Calculated properties

With revPBE+D3, we obtain for MgSn5O6 (P4mm) (+2.4% biaxial strain parallel to (001), zero out-of-plane strain) a CBM effective mass of 0.37 m_e.

With PBE, we obtain for CuBiTe2 (R3m) (1 GPa) a calculated band gap of 0.00 eV.

Calculations on CaHgGeSb2 (P-6m2) (-2.4% biaxial strain parallel to (0001), zero out-of-plane strain) with PBEsol yield a density of states within about 0.2 eV of the Fermi energy of 0.555 states/eV per atom.

Calculations on AgNaCl2 (R-3m) with PET-MAD-S 1.6 (machine-learned potential) yield a mean atomic volume of 21.9 Å^3/atom.

With LDA, we obtain for 2H-tungsten diselenide (P63/mmc) ((0001) biaxial strain, ε = +1.2%) a calculated smallest valence-to-conduction band gap at the same k-point of 1.404 eV. Experiment gives WSe2 (P63/mmc) a smallest direct gap of 1.69 eV (as the energy of the A exciton, extrapolated to 0 K, by reflectance contrast spectroscopy, on a flake 20 nm thick).

With r2SCAN, we obtain for Ca4GeN4 (P21/c) ((010) biaxial strain, ε = -1.5%) a mean atomic volume of 15.0 Å^3/atom.

With LDA, we obtain for Cs2SnPbCl3Br3 (Pm) (3 GPa) a CBM effective mass of 0.21 m_e.

With PBE, we obtain for tetragonal lead monoxide a calculated band gap of 1.28 eV. Experiment gives it a band gap of 1.9 eV (tetragonal alpha-PbO, optical measurement).

With r2SCAN, we obtain for a 2D sheet of gold monobromide (AuBr) a lowest optical-branch frequency at the BZ center (negative for an imaginary mode) of 35.60 cm-1.

Calculations on SnSi2C3 (Cmc21) with PBE (remark: doubtful) yield a CBM effective mass of 0.31 m_e.

Calculations on Ge3Si3N8 (R3) (-2.4% uniaxial strain along [0001]) with PBEsol yield a mean ε_trans of 0.488 %.

Calculations on BaAlSiH (P3m1) ((10-10) biaxial strain, ε = +1%) with PET-OMAD-S+D3(BJ) (machine-learned potential) yield a mean atomic volume of 19.8 Å^3/atom.

Calculations on Li2Ag4O3 (P-3m1) (8 GPa) with PBEsol yield a unit-cell parameter a of 2.988 angstrom, a unit-cell parameter c of 13.32 angstrom, a volumetric mass density of 7.952 g/cm^3, a mean nearest-neighbor separation of 2.122 angstrom, a minimum first-shell distance around Li of 1.859 angstrom and a distance from Li to its farthest first-shell neighbor of 1.859 angstrom.

With PET-OMat-S (machine-learned potential), we obtain for Hf4NbN5 (I4/mmm) (remark: without LO-TO splitting) a maximum zone-center phonon frequency (no LO-TO splitting) of 564 cm-1.

With PET-OMat-S (machine-learned potential), we obtain for GeSi3C4 (P3m1) (-1% biaxial strain in the (0001) plane) a mean atomic volume of 10.7 Å^3/atom.

Calculations on AgCd (Pm-3m) with MACE-MPA-0 (machine-learned potential) (remark: without LO-TO splitting) yield a maximum zone-center phonon frequency (no LO-TO splitting) of 121 cm-1.